Calculated properties

* orthorhombic HfSnO4 (hafnium tin oxide) (Cmmm): DFT-HSE06 volume per atom 12.3 Å³ per atom
* orthorhombic CsNaAs2 (cesium sodium arsenide) (C222_1): r²SCAN+rVV10 volume per atom 32.5 Å³ per atom
* monoclinic Ge2SiSe4 (Pc): DFT-r2SCAN volume per atom 29.2 Å³ per atom
* Al(IO3)3 (P63): DFT-r2SCAN volume per atom 14.2 Å³ per atom
* orthorhombic MoBeGe (molybdenum beryllium germanide) (Cmcm): DFT-r2SCAN volume per atom 12.5 Å³ per atom
* o-lithium tetrahydroborate: DFT-r2SCAN volume per atom 8.6 Å³ per atom
* Mn2BiSb (Pmmn): DFT-r2SCAN volume per atom 22.9 Å³ per atom
* trigonal Li2ThCl6 (lithium thorium chloride) (P312): r²SCAN+rVV10 volume per atom 24.1 Å³ per atom
* Li2GeS3 (Cmc21): DFT-r2SCAN volume per atom 20.4 Å³ per atom
* orthorhombic tin(II) fluoride (Pbcn): r²SCAN+rVV10 volume per atom 16.4 Å³ per atom [measured: SnF2 (P212121): volume 18.11 Å³/atom (diffraction)]
* Ti2Au2Al (I4/mmm): DFT-PBEsol volume per atom 16.3 Å³ per atom
* Na2LiVO4 (Pc): r²SCAN+rVV10 volume per atom 12.8 Å³ per atom
* tetragonal BaCd2Pb2 intermetallic (I4/mmm): DFT-r2SCAN volume per atom 31.5 Å³ per atom
* triclinic Cd2B5O9At·H2O (P1): DFT-r2SCAN volume per atom 10.8 Å³ per atom
* Na3LuF6 (R3): DFT-r2SCAN volume per atom 14.1 Å³ per atom
* tetragonal BaAg2Sb2 (barium silver antimonide) (I4/mmm): r²SCAN+rVV10 volume per atom 27.2 Å³ per atom
* monoclinic MgTiN2 (magnesium titanium nitride) (Cm): DFT-r2SCAN volume per atom 9.8 Å³ per atom
* orthorhombic Na2MgO2 (sodium magnesium oxide) (Pnma): DFT-r2SCAN volume per atom 12.8 Å³ per atom
* orthorhombic TlCrSn2Se6 (thallium chromium tin selenide) (Cmcm): r²SCAN+rVV10 volume per atom 28.9 Å³ per atom
* rhombohedral Ba3CaPt intermetallic (R3m): DFT-r2SCAN volume per atom 50.0 Å³ per atom
* tetragonal ZrPdSb (zirconium palladium antimonide) (P4/nmm): DFT-r2SCAN volume per atom 20.1 Å³ per atom [measured: ZrPdSb (Pnma): volume 19.17 Å³/atom (diffraction)]
* cubic Rb3Au4 intermetallic (Ia-3d): DFT-r2SCAN volume per atom 32.9 Å³ per atom
* orthorhombic Bi(CO3)F (Pnma): DFT-HSE06 volume per atom 16.5 Å³ per atom
* orthorhombic CsHfO(AsO4) (Pna2_1): DFT-r2SCAN volume per atom 17.1 Å³ per atom